Calculated properties

formula; symmetry; case; theory; remark; result; experimental value
CdGaSbS; R3m; temperature: 300, mass of: S, mass: 121.8; Boltzmann equation in r2SCAN, with S's mass set to 121.8; -; "directionally averaged κL at 300 K from the r2SCAN phonon BTE with one element's mass altered 7.97 W/mK; maximum directional κL at 300 K from the r2SCAN phonon Boltzmann transport equation with one element's mass modified 8.36 W/mK; minimum over directions of the lattice thermal conductivity κl at 300 K from r2SCAN Boltzmann transport with mass substitution on one element 7.17 W/mK; ratio of maximum to minimum directional lattice thermal conductivity at 300 K from the Boltzmann transport equation with r2SCAN and an altered atomic mass for one element 1.17; isotopically pure average lattice thermal conductivity at 300 K (r2SCAN, BTE, one element's mass changed) 8.10 W/mK; average phonon linewidth-to-frequency ratio at 300 K from the r2SCAN Boltzmann transport equation with the mass of one element modified 1.02 %"; -
ZnInAsTe; R3m; -; r2SCAN; -; "r2SCAN electron-phonon coupling constant λ at a doping of 0.05 holes per atom 0.192; logarithmic average frequency of the Eliashberg function α²F(ω) from r2SCAN with 0.05 doped holes per atom 11.1 meV; Tc (anisotropic, r2SCAN, 0.05 holes/atom) 0.0 K; r2SCAN Tc for p-type doping of 0.05 holes per atom 0.0 K"; -
rhombohedral BiAlO3; -; -; Boltzmann equation in r2SCAN; -; "off-diagonal fraction κOD/κL at 300 K (BTE, r2SCAN) 12.04 %; lattice thermal conductivity anisotropy κ_max/κ_min at 300 K (r2SCAN) 1.09; lattice thermal conductivity along the least conductive direction at 300 K (r2SCAN) 4.66 W/mK; average frequency-normalised phonon broadening at 300 K at the r2SCAN level 3.7 %; direction-averaged lattice contribution to the thermal conductivity at 300 K from Boltzmann transport theory at the r2SCAN level 4.80 W/mK"; -
TaNi3Pt4; I4/mmm; -; r2SCAN; the magnetic order is undecided; "max. atomic moment 0.83 μ_B; magnetization 0.00 T; unsigned degree of spin polarisation at EF 0.00 %; ferromagnetic stabilization energy relative to the lowest competing magnetic order -3 meV per magnetic atom"; -
In2MoO6; P321; -; r2SCANh; without LO-TO splitting; top zone-centre optical mode 821 cm⁻¹; -
TiW; Cmmm; -; r2SCAN; the magnetic order is undecided; magnetization M 0.07 μ_B/atom; -
calcite-type VBO3; R-3c; -; r2SCAN+U; -; "phonon mean free path at 50% cumulative lattice thermal conductivity at 300 K (BTE, r2SCAN+U) 42.8 nm; 4-phonon to total scattering rate ratio τ_4ph⁻¹/τ_tot⁻¹ for heat-carrying modes (phonon BTE, r2SCAN+U, 300 K) 3.3 %; normalised phonon thermal conductivity κph/κph,bulk at grain size d = 50 nm and T = 300 K (r2SCAN+U) 51.4 %"; -
Zr2Ni12P7; P-6; -; r2SCAN with the coupling to phonons; -; electronic specific heat coefficient γ calculated with r2SCAN 21.25 mJ/(mol K²); -
Sc3AsS2; P-3m1; -; r2SCAN; -; "theoretical density 4.07 g cm⁻³; E_hull (compound itself excluded from the hull) 14 meV per atom; crystal binding energy relative to isolated atoms 5.42 eV/atom; electronic density of states at the Fermi level N(EF) 0.46 per eV per atom"; -
Sr2IrO5; Pnma; (101) surface; r2SCAN; -; surface energy 0.70 J/m2; -
Zr5InBi3; P63/mcm; -; r2SCAN+rVV10; -; magnetization M 0.00 μ_B/atom; -
Y5CuTe4; C2/m; -; r2SCAN+rVV10; -; bulk elastic modulus 62 GPa; -
Al2BP3O12(0001) surface; P6_3/m; -; r2SCAN; -; valence band maximum below the vacuum level 6.69 eV; -
NaB6; Pm-3m; wavelength: 1240, thickness: 10; r2SCAN; -; "color coordinate a* 43; b* 76; C*ab 87; fraction of incident solar radiation absorbed by a flat surface 34 %; luminous transmittance in daylight (10 nm film) 96 %; hyperbolic window width ΔE 0.00 eV"; -
Zr3GeO; Cmcm; -; phonons alone in r2SCAN, at 300 K; -; "electron λ_mfp (300 K, r2SCAN, any SOC correction applied) 6.9 nm; ρph(300 K) from r2SCAN with any SOC correction 41.74 uOhm cm"; -
Fe5Si; P-3m1; -; r2SCAN; -; bulk elastic modulus 177 GPa; -
Al2SiTe; I-42d; -; AMSET without the carriers' screening of phonons (r2SCAN's bands fitted to HSE06's, with spin-orbit coupling); -; "AMSET electron drift mobility at T = 600 K 77 cm² V⁻¹ s⁻¹; peak n-type thermoelectric power factor S²σ at 600 K from AMSET 28.6 μW/(cm K²); AMSET thermopower at n = 10¹⁹ cm⁻³ and T = 600 K -382 uV/K; peak n-type ZT at 600 K with an assumed lattice thermal conductivity 0.98; electron drift mobility along the second-best axis at T = 600 K from AMSET 89 cm² V⁻¹ s⁻¹; Fröhlich scattering rate for electrons in the pristine material at 600 K 45.4 per ps"; -
RbIO3; R3m; -; HSE06+D3; -; mean atomic volume 17.9 Å3/atom; RbIO3 (Pm-3m): volume = 18.47 Å³/atom (diffraction)
wurtzite-derived ZnSiN2; -; -; HSE06 with spin-orbit coupling where it matters, at 300 K; -; HSE06 electron DOS mass 0.35 m0; -
Bi2SeS2; Pnma; -; HSE06; -; mean atomic volume 28.1 Å3/atom; -
Ca2ScSbO6; P21/c; temperature: 300; PBEsol; -; "lattice thermal conductivity along the most conductive direction at 300 K from the Boltzmann transport equation with PBEsol 6.35 W/mK; κl,avg (300 K, isotopically pure, BTE, PBEsol) 6.02 W/mK; relative contribution of four-phonon processes to the scattering of heat-carrying modes at 300 K, from the Boltzmann transport equation with the PBEsol functional 10.3 %; Λ50 (PBEsol phonon BTE, 300 K) 40.6 nm; phonon thermal conductivity in the a direction at 300 K from the BTE with PBEsol force constants 5.83 W/mK; κph,b (300 K, PBEsol BTE) 5.82 W/mK"; -
ScMoGe; Pnma; -; r2SCAN; -; "theoretical density 6.77 g cm⁻³; E_hull (compound itself excluded from the hull) -5 meV per atom; crystal binding energy relative to isolated atoms 5.12 eV/atom; electronic density of states at the Fermi level N(EF) 0.45 per eV per atom"; -
chalcopyrite AgGaSe2; -; -; DD-r2SCANH with spin-orbit coupling; -; calculated band-gap energy 1.53 eV; band gap = 1.8 eV
Y4Cu3Sb8; I-42m; no spin; r2SCAN+rVV10; -; formation enthalpy -0.76 eV/atom; -